Simulation summary

When AlSc2CSn (P4/mmm) is calculated with LAK, the average DOS within approximately ±0.2 eV of the Fermi level is 0.468 states/eV per atom.
We ran BLYP on PbCaBa (#62) and found that its calculated minimum direct band gap is 0.294 eV.
When Ga₄TeSe₃ (#186) (uniaxial strain ∥ [11̄00]: +1%) is calculated with r2SCAN+D4, the directionally averaged hole effective mass (harmonic mean) is 0.221 m_e.
When Fe9Al8In4 (P1) (+2.25% biaxial strain in the (100) plane) is calculated with r2SCAN meta-GGA, the net magnetic moment μ is 0.95 μB per atom.
We ran TASK on Pb₅Sr₃O₈ (#107) (keeping the Ba₃Pb₅O₈ lattice) and found that its effective mass of electrons is 0.86 m_e.
We ran B3PW91 on CoFCl (P21/m) (spins parallel) and found that its net magnetic moment μ is 1.00 μB per atom.
We ran DFT (PBEsol) on wolframite-type NiMoO4 (P2/c) (spins 120° spiral) and found that its calculated E_g is 0.43 eV. Experiment gives NiMoO4 (P2/c) a band gap of 1.7 eV (polycrystal, 295 K, optical reflectance edge).
When Cd6S5Te (R3) (+1% uniaxial strain along [1-100], other dimensions held) is calculated with DFT (PBEsol), the effective mass of electrons is 0.10 m_e.
We ran HSE06 hybrid DFT on CoRuTa (#194) (remark: doubtful: it includes the strain energy of another functional's geometry) and found that its ΔE_f is -0.20 eV/atom.
When NiCoSi₄ (#59) (biaxial ε_∥ = +3%, (100) plane) is calculated with MACE-MPA-0 (machine-learned potential), the strain-induced change in total energy is 19.46 meV atom⁻¹ and the direction-averaged in-plane stress σ_ip (positive for tension) is 7.284 GPa.
When Ni₂SiGe (#225) (at 4 GPa) is calculated with r2SCAN meta-GGA, the unit cell dimension a is 5.695 angstrom, the density is 7.844 g/cm3, the ⟨d_NN⟩ is 2.466 angstrom, the shortest Si–neighbor distance in the first coordination shell is 2.466 angstrom, the longest Si–X distance (X = first-shell neighbor) is 2.466 angstrom and the volume change is -2.203 %.
We ran HSE06 hybrid DFT on KFr₃Br₄ (#65) (remark: doubtful) and found that its directionally averaged hole effective mass (harmonic mean) is 1.400 m_e.
We ran HLE17 on SiO₂ (#9) (+1.5% [010]/[001] shear strain) and found that its effective mass of electrons is 0.60 m_e. When SiO2 (amorphous) is measured, the electron mass is 0.5 m_e (film, tunnelling effective mass, thermally grown thin oxide, Fowler-Nordheim tunnelling).
When wurtzite InSb (uniaxial strain ∥ [0001]: +1.2%) is calculated with r2SCAN meta-GGA, the unit cell dimension a is 4.615 angstrom, the c is 7.702 angstrom, the density is 5.530 g/cm3, the ⟨d_NN⟩ is 2.842 angstrom, the shortest In–neighbor distance in the first coordination shell is 2.842 angstrom and the longest In–X distance (X = first-shell neighbor) is 2.864 angstrom. Measurements on InSb (P63mc) find a = 4.571, c = 7.522 Å (nanostructure, X-ray diffraction). Measurements on unstrained InSb (F-43m) find a density of 5.78 g/cm³ (300 K).
When C₁₈H₁₀Cl₂Sb₂O₄ (#14) is calculated with r2SCAN+D3(BJ), the ΔE_f is -0.14 eV/atom.
We ran DFT (PBEsol) on GaNb₂C MAX phase (uniaxial strain ∥ [0001]: -1%) and found that its average DOS within approximately ±0.2 eV of the Fermi level is 0.428 states/eV per atom, its strain-induced change in total energy is 0.887 meV atom⁻¹ and its longitudinal stress in uniaxial tension (+) or compression (−) is -2.086 GPa.
When Mo₂SnS₄Te₂ (#8) is calculated with MS-PBEl (remark: doubtful: it includes the strain energy of another functional's geometry), the ΔE_f is -0.38 eV/atom.
When Zn₃HgS₃Te (#160) is calculated with PET-OMat-S (machine-learned potential), the ΔE_f is -0.52 eV/atom.
We ran DFT (PBEsol) on akimotoite (MgSiO₃) (#148) (uniaxial strain ∥ [11̄00]: -3%) (remark: doubtful) and found that its directionally averaged hole effective mass (harmonic mean) is 1.598 m_e.
We ran PET-OMat-S (machine-learned potential) on URb₂Br₆ (#225) (+4.5% (001) biaxial strain, out-of-plane dimension fixed) and found that its strain-induced change in total energy is 7.544 meV atom⁻¹ and its direction-averaged in-plane stress σ_ip (positive for tension) is 0.594 GPa.
When Fe₃MnHf₄ (#123) (at 2 GPa) is calculated with r2SCAN meta-GGA, the unit cell dimension a is 3.114 angstrom, the c is 12.51 angstrom, the density is 12.82 g/cm3, the ⟨d_NN⟩ is 2.690 angstrom, the shortest Hf–neighbor distance in the first coordination shell is 2.678 angstrom and the longest Hf–X distance (X = first-shell neighbor) is 2.721 angstrom.
We ran WC on MoRb₄S₄ (#215) (+3.6% [110]/[001] shear strain) and found that its largest local spin magnetic moment μ_spin is 1.415 μB.
When Sn₂Ba₄Sb₅ (#10) is calculated with AM05 (remark: doubtful: it includes the strain energy of another functional's geometry), the ΔE_f is -0.77 eV/atom.
When Cu2InBi (Pmm2) is calculated with r2SCAN meta-GGA (remark: without LO-TO splitting), the highest Γ-point phonon frequency is 184 1/cm.
We ran TASK on LuGaB2O6 (R-3) and found that its directionally averaged hole effective mass (harmonic mean) is 1.820 m_e.
When SnNaF₂I (#11) is calculated with TM, the directionally averaged hole effective mass (harmonic mean) is 1.448 m_e.
We ran optB86b-vdW on Ni₃Pt₃GeSi₅ (#99) and found that its average DOS within approximately ±0.4 eV of the Fermi level is 0.295 states/eV per atom.
When Ca2Pd2Zn (Immm) is calculated with HSE12, the V/N is 21.8 A^3/atom.
We ran MVS on CuHfF₆ (#147) and found that its largest local spin magnetic moment μ_spin is 0.934 μB.
We ran HSE06 hybrid DFT on Mg₄Ca₄Si₃Ge (#107) (biaxial ε_∥ = +1.5%, (001) plane) and found that its strain perpendicular to the (001) plane is -1.002 %.
We ran rev-vdW-DF2 on Zn₂PbSrO₂S₂ (#156) and found that its strong-absorption onset (α = 10 μm⁻¹) is 2.988 eV, its reflectance R at λ = 589 nm is 23.37 %, its index of refraction n for 589 nm light is 2.872, its absorption index k at 589 nm is 0.002, its index of refraction n for 193 nm light is 2.115 and its absorption index k at 193 nm is 1.786.
When SnCdCu₂O₄ (#5) is calculated with rev-vdW-DF2+SOC, the largest local spin magnetic moment μ_spin is 0.418 μB and the maximum on-site orbital magnetic moment (absolute value) is 0.078 μB.